Computed values

## Tl2MgCl4 in I-42m
r²SCAN+rVV10 results
formation enthalpy: -1.59 eV atom⁻¹

## SrAg in Pm-3m
r²SCAN results
ρ: 5.48 g cm⁻³
decomposition energy ΔE_d (compound minus competing phases): 62 meV atom⁻¹
E_coh: 2.56 eV atom⁻¹
electronic density of states at the Fermi level N(E_F): 0.80 per eV per atom
measured: SrAg (orthorhombic, Pnma): density = 5.13 g/cm³ (X-ray diffraction)

## Mn3CN in C2/m
r²SCAN results
formation enthalpy: -0.27 eV atom⁻¹

## Cu2CdGeS4 in I-42m
HSEsol results
average volume per atom: 19.4 Å3/atom
measured: Cu2CdGeS4 (Pmn21): volume = 19.85 Å³/atom (diffraction)

## Ba3Ag2AuBi3 in P-62m, no spin
r²SCAN results
average volume per atom: 33.3 Å3/atom

## Sr2BiSb2 in I4/mmm
r²SCAN results
average volume per atom: 34.8 Å3/atom

## ThZrCl8 in I-4m2
HSE06 results
calculated E_g^dir: 4.13 eV

## LiAgO2 in P42/mmc
HSE06 results
calculated band gap: 2.12 eV